DFT results

compound, space group, system, method, remark, result, experiment
monoclinic Ge(TeO3)2(011) surface, P21/c, "top layer O, then Te and O, from the bulk band edges", DFT-HSE06, -, E_vac − E_CBM 2.2 eV, -
beta-Si3N4, -, pair made of C substituting for Si and a Si vacancy, DFT-HSE06, some electrons of C_Si–v_Si(-6) may be the host's own; C_Si–v_Si(-6) may not be converged; C_Si–v_Si can rearrange into a lower defect; shallow levels aren't counted, lowest stable charge state -6 e, -
monoclinic Zn2HfO4(201) surface, C2/m, "top layer a half layer of O, then a half layer of Hf, a half layer of O and Zn, from the bulk band edges", DFT-r2SCAN, -, E_vac − E_CBM 2.7 eV, -
monoclinic TeSe2(100) surface, C2, "top layer Se, then Te", r2SCAN+rVV10, -, tensile surface stress τ averaged over in-plane directions 0.4 N/m, -
Ba3MgRu2O9, P63/mmc, "(0001) surface, ending in half a plane of Mg over 3 O", DFT-r2SCAN, -, filled surface-state position with respect to the VB maximum 0.45 eV; lowest empty surface level below the bottom of the conduction band 0.10 eV; tensile surface stress τ averaged over in-plane directions -0.8 N/m, -
cubic Zn8TeSe7, F-43m, "Te antisite on the Zn site, Wyckoff position 16e at (0.62, 0.62, 0.62)", DFT-HSE06, further charges may be stable, ZPL (e⁻ capture at q = +1) 1.47 eV; Franck–Condon shift for electron capture at charge +1 0.42 eV; mean phonon energy Eph for capture of an electron by the +1 charge state 20 meV; classical barrier height Eb for radiationless electron capture at defect charge +1 0.65 eV; peak emission energy Eem for electron capture at charge +1 (if radiative) 1.05 eV; 300 K emission peak width (FWHM) for capture of a CBM electron by the +1 charge state 0.36 eV, -
monoclinic GaAl2N3, Cc, Ga vacancy, r2SCAN with HSE06 band edges, -, number of unpaired electrons in the -2 charge state 1; number of unpaired electrons in the -3 charge state 0.00, -
Al2SbAs, I-42d, "(001) surface, ending in half a plane of Al over SbAs, from the bulk band edges", DFT-HSE06, -, E_vac − E_CBM 3.8 eV, -
ceria (CeO2), Fm-3m, interstitial Ru, DFT-HSE06, -, zero-phonon line for hole capture in charge state +3 2.09 eV; reorganisation energy λ for hole capture by a centre of charge +3 1.53 eV; mean energy of the phonons coupled to hole capture by a centre of charge +3 39 meV; lower limit on the Huang–Rhys factor for hole capture by a center of charge +3 39.3; classical barrier ΔEb for non-radiative hole capture in the +3 charge state 0.05 eV, -
hexagonal Sc3Rh3GeAs2(10-10) surface, P-62m, "top layer Sc, then As", DFT-r2SCAN, -, work function 3.6 eV, -
orthorhombic SrY2S4, Cmcm, Li substituting for Sr, DFT-HSE06, -, (-1/+1) transition level above the valence band 0.89 eV; (-1/+1) transition level below the conduction band 1.35 eV, -
tetragonal Nb5Se4, I4/m, dilute Fe dopant, DFT-r2SCAN, it replaces Nb, solution energy referenced to the solute chemical potential at saturation 0.86 eV; volume change of the host lattice -4.6 Å³ per solute atom; magnetic moment of the solute atom 2.6 Bohr magnetons, -
monoclinic BaMnFeF7, P21/c, -, r2SCAN+U, -, mean atomic volume 14 Å3/atom, volume = 13.75 Å³/atom (diffraction)
Zr3TiO8, I-42m, "(001) surface, ending in 2 O over ZrTi and, on the other side, ending in 2 O over 2 Zr", DFT-r2SCAN, -, mean surface excess energy per unit area 1.29 J m-2; filled surface-state position with respect to the VB maximum 0.42 eV; average tensile surface stress (τ11 + τ22)/2 2.7 N/m, -
monoclinic Ba2Ti3O8(100) surface, C2/m, "top layer Ba, then O, from the bulk band edges", DFT-HSE06, -, IP 3.4 eV, -
monoclinic BiMnGeO5(001) surface, C2/c, "top layer a half layer of Mn, then O, from the bulk band edges", r2SCAN+U, -, E_vac − E_CBM 4.8 eV, -
monoclinic SbSe2, C2/m, "Cl substituting for Se, 4i, frac. coords. 0.35 0 0.4, growth conditions minimizing the defect's E_form", r2SCAN+rVV10 with HSE06 band edges, further charges may be stable, defect formation energy of the +1 charge state for EF at the valence band edge -0.14 eV; defect formation energy of the -1 charge state for EF at the valence band edge 2.20 eV, -
trigonal BaInGaF6, P3m1, Si substituting for Ga, DFT-HSE06, -, (0/+1) donor level above the valence band 3.98 eV; donor ionization energy (0/+1) 0.84 eV; acceptor ionization energy (-1/0) 4.02 eV; (-1/0) acceptor level below the conduction band 0.79 eV, -
hexagonal Tb3CuSiSe7, P63, Mg substituting for Tb, r2SCAN with HSE06 band edges, further charges may be stable; 4f levels left out, acceptor ionization energy (-1/0) 0.43 eV; (-1/0) acceptor level below the conduction band 1.92 eV, -
MgSi0.5Ge0.5N2, Pna21, randomly mixed alloy, DFT-HSE06, -, theoretical band-gap energy 4.9 eV, -
trigonal Mg2Ga2SeS4, P-3m1, self-trapped hole polaron, r2SCAN+rVV10, no self-trapped carrier was found, trapping energy 0.00 eV, -
orthorhombic Ca2RhPtZn(011) surface, Imm2, "top layer Zn, then Rh", DFT-r2SCAN, -, work function 4.0 eV, -
CdAsP, I212121, "N on P's site, in the growth that favours it most", r2SCAN with HSE06 band edges, -, defect formation energy E^f for a mid-gap Fermi level 2.33 eV, -
tetragonal In2GeSe(001) surface, I-42d, "top layer a half layer of In, then GeSe, from the bulk band edges", DFT-HSE06, -, IP 4.8 eV, -
6H-RbMgF3, -, Mg self-interstitial, r2SCAN with HSE06 band edges, further charges may be stable, number of unpaired electrons in the +2 charge state 0.00; number of unpaired electrons in the +1 charge state 1; number of unpaired electrons in the 0 charge state 0.00, -
orthorhombic YPtSi(001) surface, Pnma, "top layer PtSi, then Y", DFT-r2SCAN, -, work function 4.4 eV, -
NbSe3, P21/m, "(10-1) surface, ending in Se over 2 Se", r2SCAN+rVV10, -, displacement of surface selenium atoms away from the middle of the slab 0.03 Å, -
monoclinic SnPO3F, P21/c, "O vacancy, Wyckoff position 4e at (0.24, 0.58, 0.98)", DD-RSH-CAM, further charges may be stable, (0/+2) transition level above the valence band 2.53 eV; (0/+2) transition level below the conduction band 3.36 eV, -
orthorhombic Gd2TiO5, -, -, DFT-r2SCAN, -, convex hull distance ΔE_hull 0.0 meV per atom; atomisation energy per atom 7.03 eV atom⁻¹; density 6.60 g/cm³, -
orthorhombic Ga5As3S3, Pmm2, "Mg substituting for Ga, 2g site at (0, 0.35, 0.03)", r2SCAN with HSE06 band edges, further charges may be stable, acceptor ionization energy (-1/0) 0.49 eV; (-1/0) acceptor level below the conduction band 1.22 eV, -
tetragonal Zr2Rh(211) surface, I4/mcm, "top layer Rh, then Zr", DFT-r2SCAN, -, surface formation energy 1.7 J m-2, -
orthorhombic SnO, Pmn21, Li substituting for Sn, DFT-HSE06, -, (-1/+1) transition level above the valence band 0.21 eV; (-1/+1) transition level below the conduction band 1.87 eV, -